Within GGA-PBEsol, HfSnO4 (Cmmm) is found to have a bulk modulus of 209 GPa.
Within HSE06 hybrid DFT, CaFeOS (Cmc21) is found to have a computed band gap of 3.08 eV. Experiment gives CaFeOS (polar hexagonal layered, CaZnOS type, P63mc) a band gap of 1.43 eV (powder, diffuse reflectance UV-visible spectroscopy).